Benchmark for CeAuGe (P63mc)

Lattice constant a
- calculated, PBEsol: 4.401 Å
- lab: 4.457 Å (NdPdSb type)
- lab: 4.46 Å (diffraction)
- lab: 4.457 Å (15 K, neutron powder diffraction)

Lattice constant c
- calculated, PBEsol: 7.78 Å
- lab: 7.936 Å (diffraction)
- lab: 7.91 Å (NdPdSb type)

Volume
- calculated, PET-OMat-S (machine-learned potential): 22.97 Å³/atom
- calculated, MACE-MPA-0 (machine-learned potential): 22.74 Å³/atom
- calculated, PBEsol: 21.75 Å³/atom
- calculated, r2SCAN: 23.2 Å³/atom
- lab: 22.79 Å³/atom (diffraction)